Simulation summary

[LDA] CoIrNi2Si4 [Pm]: density of states within about 0.2 eV of the Fermi level = 0.368 states/eV per atom
[PBE] Hf9Mn6CoIn14 [Fm-3m]: net magnetic moment = 0.17 μB/atom
[PBE] La2NiIn5Ga5 [I-4m2], +1.6% biaxial strain in the (001) plane, other dimensions held: theoretical band gap = 0.00 eV
[revPBE+D3(BJ)] GaAl2F9 [P-3m1, No. 164]: theoretical band gap = 5.96 eV
[PBEsol] hexagonal Co2Ge [P63/mmc, No. 194]: volume = 11.1 Å³/atom
[PBEsol] rock-salt HgTe [Fm-3m]: density of states within about 0.2 eV of the Fermi level = 0.568 states/eV per atom, mean Fermi velocity = 8.652 10⁵ m/s, shear modulus (Hill average) = 19.60 GPa, Young's modulus (Hill average) = 53.01 GPa, elastic constant C11 = 99.18 GPa, elastic constant C12 = 40.06 GPa; vs experiment: HgTe (F-43m): shear modulus = 14.6 GPa (290 K, Hill average from single-crystal stiffnesses), Young's modulus = 39.4 GPa (290 K, Hill average from single-crystal stiffnesses)
[r2SCAN+rVV10] ReSSe [P63mc] (remark: doubtful: it relaxed to a cell whose proportions differ from the given one's by over 8%): formation energy = -0.26 eV/atom
[PBE] L12 NbRu3 (remark: without LO-TO splitting): highest zone-center phonon frequency = 197 cm-1
[HSE06@PBE] WMoS4, sheet, +0.5% biaxial strain in its plane: theoretical smallest direct gap = 2.209 eV
[MS2] LuGa2AlSe6 [R3]: mean electron effective mass = 0.12 m_e
[HSE06@PBE] Ge3Si3N8 [Cc, No. 9]: theoretical band gap = 4.83 eV
[r2SCAN+rVV10] Pb3HgTe4 [R3m]: hole mass (harmonic mean over directions) = 0.412 m_e
[r2SCAN+D3(BJ)] CsKGe2Br6 [Pm, No. 6], -2% uniaxial strain along [100]: theoretical band gap = 3.40 eV
[PBEsol] RuCoPtSi6 [P3m1]: volume = 14.4 Å³/atom
[rigid-ion Morse (force field)] CaMgO2 [Fd-3m, No. 227]: volume = 11.6 Å³/atom
[PBEsol] Cu3Te2 [P4mm, No. 99], +1.5% biaxial strain in the (001) plane: lattice constant a = 4.054 Å, lattice constant c = 5.819 Å, density = 7.742 g/cm³, mean distance to the nearest neighbour = 2.602 Å, shortest distance from Cu to its first shell of neighbours = 2.579 Å, longest distance from Cu to its first shell of neighbours = 2.871 Å
[PBE] In4GaAs2Sb3 [R3m, No. 160], +3% biaxial strain in the (001) plane: energy relative to the unstrained cell = 13.84 meV/atom, mean in-plane stress, positive in tension = 2.209 GPa
[SCAN] W3MoO12 [P4, No. 75] (remark: doubtful): mean electron effective mass = 0.26 m_e
[PET-OMAD-S (machine-learned potential)] NbAl5 [P6322, No. 182]: formation energy = -0.23 eV/atom
[PBE] B2 RuAl [Pm-3m]: elastic constant C44 = 125.5 GPa, Poisson's ratio (Hill average) = 0.278, longitudinal speed of sound in a polycrystal = 6.645 km/s, transverse speed of sound in a polycrystal = 3.682 km/s, elastic Debye temperature = 512.3 K; vs experiment: Poisson's ratio = 0.28 (polycrystal, experimental column of Table 8)
[LDA] WS2 [P63/mmc, No. 194], -3% biaxial strain in the (0001) plane, other dimensions held: theoretical band gap = 0.83 eV; vs experiment: WS2 (layered van der Waals crystal, P63/mmc): band gap = 1.4 eV (300 K, ionic liquid-gated ambipolar transistor transfer curves)
[PBE] In2GaN3 [P3m1, No. 156]: volume = 14.7 Å³/atom
[r2SCAN] Mn3Ge [Pm-3m]: density of states within about 0.2 eV of the Fermi level = 0.830 states/eV per atom, mean Fermi velocity = 1.791 10⁵ m/s, spin polarisation near the Fermi level = -57.17 %, largest spin moment on one atom = 2.424 μB; vs experiment: ordered moment = 0.87 μB (powder, for Mn, saturation magnetisation per Mn)
[PBE+D3(BJ)] TaSn2Te6 [P-3m1, No. 164]: density of states within about 0.2 eV of the Fermi level = 0.645 states/eV per atom